Simulation summary

- MgB₂GeO₆ [No. 148]: PBEsol c13 72.75 GPa, c33 223.1 GPa, c44 72.18 GPa, Poisson's ratio ν_H in the Hill approximation 0.243, longitudinal sound speed in the polycrystalline material 8.509 km/s, transverse sound velocity v_t of the polycrystalline aggregate 4.958 km/s
- NbMoN₂ [No. 51]: LDA (remark: doubtful: it includes the strain energy of another functional's geometry) formation energy from the elements -1.14 eV atom⁻¹
- Ca₂Co₂SiN [No. 71], biaxial ε_∥ = -1%, (010) plane: r²SCAN maximum distance from Si to its first-shell neighbors 2.244 angstrom, perpendicular strain ε_⊥ along the (010) normal 0.462 %
- CsPbI₃ [No. 63], biaxial ε_∥ = -0.8%, (001) plane: PBEsol volume 43.9 Å³ per atom [experiment: unstrained CsPbI3 (Pnma): volume = 44.51 Å³/atom (295 K, diffraction)]
- CoAlGe [Imma]: r²SCAN near-Fermi-level density of states (DOS, window half-width ≈ 0.4 eV) 0.602 states/eV per atom, energy relative to the P4/nmm ordering -23.10 meV atom⁻¹
- In₂SnGeO₇ [No. 8]: mBJ conduction-band effective mass 0.35 m_0
- HfRhSn [No. 62]: HSE06 volume 19.0 Å³ per atom
- TaVSSe₃ [No. 156]: rev-vdW-DF2 net magnetization 0.10 Bohr magnetons per atom
- LaRhSiP [No. 129]: PBEsol volume 19.4 Å³ per atom
- NbPt3S3Se5 [P3m1]: LDA near-Fermi-level density of states (DOS, window half-width ≈ 0.4 eV) 0.349 states/eV per atom
- Fe₅Si [No. 189]: MVS calculated E_gap 0.00 eV
- Fe6PdPt3Ni4 [P1]: PET-OMat-S (machine-learned potential) volume 12.7 Å³ per atom
- NiCoSi [No. 129], keeping the RuCoSi lattice: r²SCAN near-Fermi-level density of states (DOS, window half-width ≈ 0.2 eV) 0.718 states/eV per atom, spin polarization ratio near the Fermi energy -74.47 %, largest atomic spin magnetic moment 1.021 μ_B
- VPt3 [P63/mmc], no spin: r²SCAN length of lattice vector a 5.475 angstrom, c-axis lattice parameter 4.512 angstrom, mass density 18.04 g/cm^3, avg. NN distance r_NN 2.694 angstrom
- CdAl₂O₄ [No. 11]: PBEsol calculated E_gap 2.55 eV
- Sc2Cu6Ge [C2/m], -1.5% uniaxial strain along [100]: r²SCAN near-Fermi-level density of states (DOS, window half-width ≈ 0.2 eV) 0.475 states/eV per atom, axial stress under uniaxial loading (tensile positive) -2.627 GPa
- MgCu2SiSSe3 [Cm], Cm order with 67% unlike pairs: GW (G0W0 from HSE06) calculated E_gap 2.31 eV
- Nb₄O₅ [No. 87]: r²SCAN volume 11.0 Å³ per atom [experiment: Nb4O5 (P42/nmc): volume = 11.83 Å³/atom (diffraction)]
- In₂S₂Te [No. 160]: r2SCAN+D4 near-Fermi-level density of states (DOS, window half-width ≈ 0.2 eV) 0.231 states/eV per atom
- BaSr3O8 [Fmmm], -3% uniaxial strain along [001]: vdW-DF volume 16.6 Å³ per atom
- γ-MoNi₃, biaxial ε_∥ = +1.6%, (001) plane: MACE-MPA-0 (machine-learned potential) volume 12.2 Å³ per atom [experiment: unstrained MoNi3 (Pmmn): volume = 11.90 Å³/atom (diffraction)]
- NiCr₂SnO₆ [No. 146], biaxial ε_∥ = -0.75%, (112̄0) plane: r²SCAN largest atomic spin magnetic moment 2.900 μ_B, E_strained − E_unstrained 1.421 meV atom⁻¹, half-trace of the in-plane stress tensor (compression negative) -2.670 GPa
- C₁₂H₄I₄Se₂S₄ [No. 2], at 8 GPa: BEEF-vdW volume 14.5 Å³ per atom
- TlNbOBr₄ [No. 5], biaxial ε_∥ = -0.8%, (010) plane: HSE06 calculated minimum direct band gap 2.102 eV